First-principles data

- Cd₂F₆Sn (Cmcm, orthorhombic): PBE density 5.720 g/cm³, mean distance to the nearest neighbour 2.411 Å, lattice constant a 5.638 Å, lattice constant b 16.81 Å, lattice constant c 5.605 Å
- HfSSe (C2/m, monoclinic), applied [010]–[100] shear of +3.6%: PBE+D3(BJ) lowest optical phonon at the zone centre (negative if imaginary) 55.05 cm⁻¹
- BiTe (Fm-3m): LDA (remark: without LO-TO splitting) highest zone-center phonon frequency 107 cm-1; vs measured: BiTe (P-3m1): highest zone-centre phonon = 128 cm⁻¹ (film, Raman at room temperature)
- CsCl-type MgPd (Pm3̄m, cubic): PBE density of states within about 0.2 eV of the Fermi level 0.458 states/eV per atom, mean Fermi velocity 7.892 10⁵ m/s
- manganese(II) sulfide (R3̄m, rhombohedral), +3.6% (0001) biaxial strain: MS2 net magnetic moment 0.0 μB/atom
- Pb2RuO4 (I4/mmm): SevenNet-l3i5 (machine-learned potential) (remark: without LO-TO splitting) highest zone-center phonon frequency 557 cm-1
- tellurium (Pmma, orthorhombic): PW91 density of states within about 0.2 eV of the Fermi level 0.556 states/eV per atom
- ZrNBr, sheet, +1% biaxial strain in its plane: HSE06 theoretical smallest direct gap 3.075 eV
- GeO₃Sn (C2/c, monoclinic): PBE density 5.155 g/cm³, mean distance to the nearest neighbour 1.854 Å, lattice constant a 11.07 Å, lattice constant b 10.04 Å, lattice constant c 5.724 Å, β of the conventional cell 104.1 °
- NbO₄V (Cmmm, orthorhombic), ε_[100] = -4.5%, uniaxial: HSE06 net magnetic moment 0.3 μB/atom
- MoSeTe (P6₃mc, hexagonal): PBE+D3(BJ) (remark: doubtful) static dielectric constant 18
- ordered GeS₀.₅Te₀.₅ (Cm, monoclinic), -3% (100) biaxial strain: HSE06@PBE theoretical smallest direct gap 0.528 eV
- Cs₂FeS₂ (Ibam, orthorhombic): LDA largest spin moment on one atom 2.959 μB
- BiSi₃ (Im3̄m, cubic), +2% (001) biaxial strain: SevenNet-0 (machine-learned potential) energy relative to the unstrained cell 9.633 meV/atom, mean in-plane stress, positive in tension 3.597 GPa
- Co₃Li₂NbO₈ (P6₃mc, hexagonal): PBE volume 10 Å³/atom
- 24R-silicon carbide: LDA lattice constant a 3.067 Å, lattice constant c 60.18 Å, density 3.259 g/cm³, mean distance to the nearest neighbour 1.878 Å, shortest distance from Si to its first shell of neighbours 1.877 Å, longest distance from Si to its first shell of neighbours 1.886 Å; vs measured: a = 3.08, c = 68 Å (27R); SiC (α (6H), P63mc): density = 3.2 g/cm³
- 2H-silver aluminate: PBEsol static dielectric constant 11
- Cd₅S₂SeTe₂ (R3m, rhombohedral), under uniaxial strain of -2.25% in the [0001] direction, other dimensions fixed: r²SCAN mean distance to the nearest neighbour 2.606 Å, shortest distance from Cd to its first shell of neighbours 2.517 Å, longest distance from Cd to its first shell of neighbours 2.806 Å
- CdI2-type hafnium disulfide: PBE+D3(BJ) theoretical smallest direct gap 1.801 eV
- Sc2InAl3N6 (Cm): PET-OMat-S (machine-learned potential) (remark: without LO-TO splitting) highest zone-center phonon frequency 719 cm-1
- Ga₂LiNi (Fm3̄m, cubic): LDA density of states within about 0.2 eV of the Fermi level 0.248 states/eV per atom, mean Fermi velocity 9.514 10⁵ m/s
- CO₄Si (Cmmm, orthorhombic), at 2 GPa: SCAN theoretical smallest direct gap 2.746 eV
- silicon: HSE06 theoretical smallest direct gap 3.339 eV; vs measured: smallest direct gap = 3.3 eV (298 K)
- AlB2N2P (Amm2): rVV10 mean electron effective mass 0.42 m_e